## CsVCl6 (F-43m)
HSE06 hybrid DFT results
calculated smallest valence-to-conduction band gap at the same k-point: 2.184 eV

## ordered Si0.125Ge0.875 (Pmm2, #25)
HSE06 hybrid DFT results
calculated smallest valence-to-conduction band gap at the same k-point: 1.096 eV

## VF5 (P4/n), at 3 GPa
GW (G₀W₀@PBEsol) results
calculated smallest valence-to-conduction band gap at the same k-point: 7.273 eV

## NaBeP (P63/mmc)
HSE06 hybrid DFT results
calculated smallest valence-to-conduction band gap at the same k-point: 2.579 eV

## ordered AlAs0.8Sb0.2 (I-4m2, #119), +1% [001] uniaxial strain, lateral dimensions fixed
r2SCAN meta-GGA results
calculated smallest valence-to-conduction band gap at the same k-point: 1.542 eV

## tetradymite Bi2Te2S
DD-r²SCANH+SOC results
calculated smallest valence-to-conduction band gap at the same k-point: 0.254 eV
experiment: band gap 0.22 eV (polycrystal, from the Seebeck coefficient against temperature)

## ordered Sn0.5Ge0.4Si0.1 (Imm2, #44), at 4 GPa
HSE06 hybrid DFT results
remark: doubtful
calculated smallest valence-to-conduction band gap at the same k-point: 0.283 eV

## KRbCdSnCl6 (R3, #146)
HSE06 hybrid DFT results
calculated smallest valence-to-conduction band gap at the same k-point: 3.659 eV

## ordered SnSe0.5Te0.5 (Pmmn, #59), constrained to the Pb2SeTe lattice
HSE06 hybrid DFT results
calculated smallest valence-to-conduction band gap at the same k-point: 0.306 eV

## Mg2Cd2HgS5 (Imm2)
r2SCAN meta-GGA results
calculated smallest valence-to-conduction band gap at the same k-point: 1.939 eV

## As2O3 (P31c), at 7.5 GPa
r²SCAN+D3(BJ) results
calculated smallest valence-to-conduction band gap at the same k-point: 2.839 eV
experiment: As2O3 (monoclinic, P21/c) at ambient pressure: band gap 4.0 eV

## LiTlS (P3m1)
HSE06 hybrid DFT results
calculated smallest valence-to-conduction band gap at the same k-point: 2.580 eV
hole conductivity effective mass (directional harmonic mean): 0.453 mₑ